{"formula": "AlGaN2", "sg": "Pmn21", "case": "(1 0 0)-oriented surface, 4.8 Å film", "xc": "GGA-PBE", "average distance from each atom to its closest neighbor [Å]": 1.850, "film thickness (nucleus to nucleus) [Å]": 3.260, "shortest interatomic distance d_min [Å]": 1.803}
{"formula": "Zr2TaRuO8", "sg": "Imm2", "xc": "GGA-PBE", "magnetic moment per atom [μB per atom]": 0.08}
{"formula": "YSc2N3", "sg": "I4/mmm", "case": "(1 1 0)-oriented surface, 6.9 Å film", "xc": "GGA-PBE", "electron affinity (EA) [eV]": 2.81}
{"formula": "Hg2SSe", "sg": "P63mc", "xc": "GGA-PBE", "V/N [Å³ per atom]": 28.9}
{"formula": "alpha-tin(II) oxide", "sg": "P4/nmm", "case": "isolated sheet, 2 layers", "xc": "rev-vdW-DF2", "E_vac − E_VBM [eV]": 4.77, "experiment": "SnO (P4/nmm): ionisation energy = 4.65 eV (film, p-type, measured in air, photoelectron spectroscopy in air)"}
{"formula": "LuAu2In", "sg": "Fm-3m", "case": "Al substituting for In, 25% Al", "xc": "WC", "average DOS within approximately ±0.4 eV of the Fermi level [states/eV per atom]": 0.360}
{"formula": "Li4La4Si5Ge", "sg": "Cm", "xc": "PET-MAD-S 1.6 (machine-learned potential)", "bulk elastic modulus [GPa]": 61}
{"formula": "BiMg", "case": "(11-20) slab, about 9 Å thick, with Pb for the outermost Mg", "xc": "GGA-PBE", "average DOS within approximately ±0.2 eV of the Fermi level [states/eV per atom]": 0.469}
{"formula": "HfTi3Si8", "sg": "Amm2", "case": "In substituting for Si (next to 2 Hf, 6 Si and 4 Ti), 4.17% In", "xc": "GGA-PBE", "unit-cell edge length a [Å]": 7.257, "unit-cell parameter b [Å]": 3.605, "unit cell dimension c [Å]": 13.89, "average distance from the impurity site to the 12 nearest atoms [Å]": 2.867, "ΔV_atom/V_atom [%]": 1.793}
{"formula": "CdZn5Te2SSe3", "sg": "Cm", "xc": "DFT-LDA", "CBM effective mass [m_e]": 0.09}
{"formula": "rocksalt caesium iodide", "case": "(0 0 1)-oriented surface, 15.6 Å film", "xc": "r²SCAN", "average distance from each atom to its closest neighbor [Å]": 3.861, "film thickness (nucleus to nucleus) [Å]": 11.67, "shortest interatomic distance d_min [Å]": 3.849}
{"formula": "AlBN2", "sg": "Cm", "case": "(0 1 0)-oriented surface, 5.3 Å film", "xc": "GGA-PBEsol", "surface energy per unit area [J/m^2]": 1.94}
{"formula": "Mg3Zn2O5", "sg": "Immm", "case": "(001) surface, 7.5 Å film", "xc": "PBEsol+D3(BJ)", "E_vac − E_VBM [eV]": 4.10}
{"formula": "In2NAs", "sg": "R3m", "case": "neutral As vacancy, 28-atom cell", "xc": "GGA-PBE", "mean outward relaxation of the nearest neighbours around the defect [Å]": -0.194, "maximum host-atom displacement Δr_max [Å]": 0.454}
{"formula": "B2NP", "sg": "P3m1", "xc": "r²SCAN", "CBM effective mass [m_e]": 0.41}
{"formula": "PtCoOSe", "sg": "R3m", "case": "(11-20) surface, 6.1 Å film", "xc": "GGA-PBE", "remark": "doubtful: it includes the strain energy of another functional's geometry", "surface energy per unit area [J/m^2]": 0.67}
{"formula": "SiGe", "sg": "C2/c", "xc": "HSE06@PBE", "calculated direct gap E_g,dir [eV]": 1.210}
{"formula": "LiCrPBr", "sg": "P3m1", "xc": "SevenNet-l3i5 (machine-learned potential)", "elastic stiffness constant C44 [GPa]": 15.01, "Poisson's ratio (Hill)": 0.277, "polycrystalline P-wave velocity [km s⁻¹]": 4.337, "speed of sound (shear waves, polycrystal) [km s⁻¹]": 2.409, "Debye temperature (elastic) [K]": 300.8}
{"formula": "double perovskite ReBa2LiO6", "xc": "MACE-MPA-0+D3(BJ) (machine-learned potential)", "V/N [Å³ per atom]": 13.6}
{"formula": "Ga2SbP", "sg": "P-4m2", "xc": "PET-MAD-S 1.6 (machine-learned potential)", "G_VRH [GPa]": 37.57, "Hill Young's modulus E_H [GPa]": 93.46, "ΔH_mix relative to GaSb (F-43m) and GaP (F-43m) [meV/atom]": 78.87, "Poisson's ratio (Hill)": 0.244, "polycrystalline P-wave velocity [km s⁻¹]": 4.715, "speed of sound (shear waves, polycrystal) [km s⁻¹]": 2.745}
{"formula": "W3Ta", "sg": "Fm-3m", "xc": "GGA-PBEsol", "E_form [eV atom⁻¹]": -0.09}
{"formula": "iridium (Ir)", "xc": "GGA-PBEsol", "V/N [Å³ per atom]": 14.0, "experiment": "volume = 14.15 Å³/atom (diffraction)"}
{"formula": "hexagonal GaInO3", "sg": "P63/mmc", "case": "Ge on the In site, 16.7% Ge", "xc": "GGA-PBEsol", "calculated energy gap between occupied and unoccupied states [eV]": 0.000}
{"formula": "spinel cobalt gallate", "case": "neutral Li interstitial defect, 28-atom cell", "xc": "GGA-PBEsol", "remark": "doubtful: the moment doesn't fit the electron count, so bands are partly filled on this k-mesh", "total spin magnetic moment of the cell [μ_B]": 0.875, "largest atomic spin magnetic moment [μ_B]": 2.413}